NaNbS2 (P63/mmc): theory against experiment

### Lattice constant c
| source | value | notes |
|---|---|---|
| PBE | 14.26 Å | calculated |
| PBEsol | 14.17 Å | calculated |
| r2SCAN | 14.12 Å | calculated |
| expt. | 14.52 Å | diffraction |

### Volume
| source | value | notes |
|---|---|---|
| PET-OMat-S+D3(BJ) (machine-learned potential) | 17.4 Å³/atom | calculated |
| WC | 17.72 Å³/atom | calculated |
| HSE06+D3 | 16.7 Å³/atom | calculated |
| PBE | 18.05 Å³/atom | calculated |
| HSE06 | 17.63 Å³/atom | calculated |
| revPBE | 18.45 Å³/atom | calculated |
| CHGNet 0.3.0 (machine-learned potential) | 18.07 Å³/atom | calculated |
| LDA | 16.94 Å³/atom | calculated |
| r2SCAN | 17.88 Å³/atom | calculated |
| PBEsol | 17.48 Å³/atom | calculated |
| PET-MAD-S 1.6 (machine-learned potential) | 17.86 Å³/atom | calculated |
| MACE-MPA-0 (machine-learned potential) | 18.33 Å³/atom | calculated |
| LAK | 18.33 Å³/atom | calculated |
| PET-OMAD-S (machine-learned potential) | 17.54 Å³/atom | calculated |
| expt. | 17.81 Å³/atom | diffraction |

### Lattice constant a
| source | value | notes |
|---|---|---|
| PBEsol | 3.375 Å | calculated |
| PBE | 3.419 Å | calculated |
| r2SCAN | 3.413 Å | calculated |
| expt. | 3.366 Å | diffraction |
| expt. | 3.336 Å | - |